Calculated properties

## Hf2ZrTiO8 (space group #44)
HISS results
calculated E_gap: 5.03 eV

## TaMoPtNi (space group #47)
HSEsol results
volume: 14.2 Å3/atom

## BeZn3Te4 (space group #215)
OFR2 results
energy relative to the composition-weighted average of ZnTe and BeTe in their F-43m forms: 9.710 meV per atom

## GeSi5 (space group #44)
r²SCAN results
incompressibility: 93 GPa

## Hf3Te2 (space group #139), +1.5% biaxial strain in the (001) plane
HSE06+D3(BJ) results
calculated E_gap: 0.00 eV

## La2YCl3 (space group #12)
optPBE-vdW results
heat of formation: -1.64 eV per atom

## Ag2GeSiSe4 (space group #42)
SevenNet-l3i5 (machine-learned potential) results
lowest zone-centre optic mode frequency (negative when imaginary): 25.95 1/cm

## CsLiSe (space group #129)
SCAN results
heat of formation: -1.37 eV per atom

## MoO3-II (space group P21/m), -0.75% uniaxial strain along [001]
rVV10 results
remark: without LO-TO splitting
highest phonon wavenumber at q = 0 (without LO–TO splitting): 994 1/cm
expt.: unstrained MoO3 (Pnma): highest zone-centre phonon = 1004 cm⁻¹ (298 K, b_u Mo-O1 stretch, infrared spectroscopy)

## Al4AsS3 (space group #139), +1.2% uniaxial strain along [001]
HSEsol results
remark: without LO-TO splitting
highest phonon wavenumber at q = 0 (without LO–TO splitting): 302 1/cm

## Ta4Nb5 (space group #164)
MACE-MPA-0 (machine-learned potential) results
Voigt–Reuss–Hill shear modulus: 17.60 GPa
VRH Young's modulus: 51.07 GPa
elastic stiffness constant C11: 195.6 GPa
elastic stiffness constant C12: 154.7 GPa
elastic stiffness constant C13: 169.1 GPa
elastic stiffness constant C33: 188.5 GPa

## LaTa2Ge2 (space group #139)
SCAN results
remark: doubtful: it includes the strain energy of another functional's geometry
heat of formation: -0.60 eV per atom

## phenacite-type trigermanium tetranitride, -3% biaxial strain in the (10-10) plane, other dimensions held
r²SCAN results
remark: without LO-TO splitting
highest phonon wavenumber at q = 0 (without LO–TO splitting): 991 1/cm
expt.: unstrained Ge3N4 (Fd-3m): highest zone-centre phonon = 854 cm⁻¹ (polycrystal, Raman)

## TiNiCuAl (space group #216), +1% biaxial strain in the (001) plane, other dimensions held
r2SCAN+rVV10 results
D(E) averaged from about 0.2 eV below to about 0.2 eV above EF: 0.488 states/eV per atom
Fermi velocity averaged over the Fermi surface: 3.276 10⁵ m/s
elastic strain energy: 2.865 meV per atom
mean in-plane stress σ∥ (positive = tensile): 3.469 GPa

## Al5P3As2 (space group #44)
PBEsol+D3 results
heat of formation: -0.51 eV per atom

## zinc tin diphosphide (space group #115), +2% biaxial strain in the (001) plane
GGA-PBEsol results
elastic strain energy: 5.661 meV per atom
mean in-plane stress σ∥ (positive = tensile): 2.054 GPa